Computed values

crystal	space group	experiment	functional	remark	highest zone-center phonon frequency [cm⁻¹]
2H-AsGa	-	AsGa (P63mc): highest zone-centre phonon 267 cm⁻¹ (nanostructure, Raman scattering at room temperature)	DFT (LDA)	without LO-TO splitting	274
trigonal In$_2$SeTe	P3m1	-	rev-vdW-DF2	without LO-TO splitting	203